{"formula": "P2S3", "sg": "Pnma", "xc": "MGGAC", "onset of strong absorption (10 per μm) [eV]": 2.115, "refractive index at 193 nm": 1.874, "extinction coefficient at 193 nm": 1.669}
{"formula": "InScO3", "sg": "R-3", "xc": "MACE-MPA-0 (machine-learned potential)", "bulk modulus [GPa]": 121}
{"formula": "Co3AgCu4", "sg": "Pmm2", "case": "on the lattice of Pt3AgCu4", "xc": "PBEsol", "calculated band gap [eV]": 0.0}
{"formula": "Co4Fe8SiGe3", "sg": "P-43m", "xc": "HSE06", "calculated band gap [eV]": 0.0}
{"formula": "BiCu3Se4", "sg": "C2/m", "xc": "PBEsol", "volume [Å³/atom]": 20}
{"formula": "HgCd6S3Te4", "sg": "R3m", "xc": "PET-MAD-S 1.6 (machine-learned potential)", "bulk modulus [GPa]": 44}
{"formula": "V2Hf2SiGe", "sg": "Cmmm", "xc": "r2SCAN", "density of states within about 0.4 eV of the Fermi level [states/eV per atom]": 0.511, "energy relative to the Cmcm order [meV/atom]": -2.681}
{"formula": "AlCr2", "sg": "P-3m1", "case": "120° spiral magnetic order", "xc": "PBEsol", "magnetic moment [μB/atom]": 0.0}
{"formula": "Pt4B", "sg": "R-3m", "xc": "optB88-vdW", "calculated band gap [eV]": 0.0}
{"formula": "C5H12Se4", "sg": "I-4", "xc": "SCAN", "remark": "doubtful: it includes the strain energy of another functional's geometry", "formation energy [eV/atom]": 0.0}
{"formula": "Mg3Sn5", "sg": "Pmmm", "xc": "LDA", "formation energy [eV/atom]": -0.1}
{"formula": "SnNi2Sb", "sg": "P-6m2", "case": "+2.25% equibiaxial strain in (11-20)", "xc": "r2SCAN", "volume [Å³/atom]": 17}
{"formula": "TiSn3S7Se", "sg": "R3m", "case": "+2% uniaxial strain along [0001]", "xc": "evGW@r2SCAN", "remark": "doubtful: the k-points may have missed a band edge, or a crossing of bands", "calculated band gap [eV]": 1.7}
{"formula": "Bi3S4", "sg": "R-3m", "case": "+1.6% equibiaxial strain in (0001)", "xc": "HSE06+D3(BJ)", "calculated band gap [eV]": 0.0}
{"formula": "selenium (Se)", "sg": "C2221", "xc": "HSE06+D3(BJ)", "calculated smallest direct gap [eV]": 2.037, "hole mass (harmonic mean over directions) [m_e]": 0.839, "experiment": "Se (P3221): smallest direct gap 1.95 eV (at an unstated temperature); Se (trigonal, P3121): hole mass 1.4 m_e (density-of-states)"}
{"formula": "ordered MgS0.8Te0.2", "sg": "I-4", "xc": "r2SCAN", "formation energy [eV/atom]": -1.5}
{"formula": "ZnAu2Nb", "sg": "Fm-3m", "xc": "PBEsol", "remark": "without LO-TO splitting", "highest zone-center phonon [cm-1]": 141}
{"formula": "Al5N2PAs2", "sg": "R3m", "case": "30% unlike-species pairs, R3m ordering", "xc": "MACE-MPA-0 (machine-learned potential)", "volume [Å³/atom]": 17}
{"formula": "Mg2CaP2", "sg": "I4/mmm", "xc": "MACE-MPA-0 (machine-learned potential)", "lowest optical phonon at the zone centre (negative if imaginary) [cm⁻¹]": -43.49}
{"formula": "AlCuAgSc", "sg": "F-43m", "xc": "HSE06", "formation energy [eV/atom]": -0.4}
{"formula": "C12Cl8AuN5O3", "sg": "C2", "xc": "optB88-vdW", "calculated smallest direct gap [eV]": 0.904}
{"formula": "Ni2PdHfSi4", "sg": "Pm", "xc": "SevenNet-l3i5 (machine-learned potential)", "volume [Å³/atom]": 14}
{"formula": "Pt3Ti2ZrSi3", "sg": "P3m1", "case": "-2% equibiaxial strain in (0001)", "xc": "r2SCAN", "volume [Å³/atom]": 17}
{"formula": "C52H62Si2", "sg": "P-1", "xc": "rVV10", "remark": "doubtful: the cell isn't fully relaxed; without LO-TO splitting", "highest zone-center phonon [cm-1]": 3143}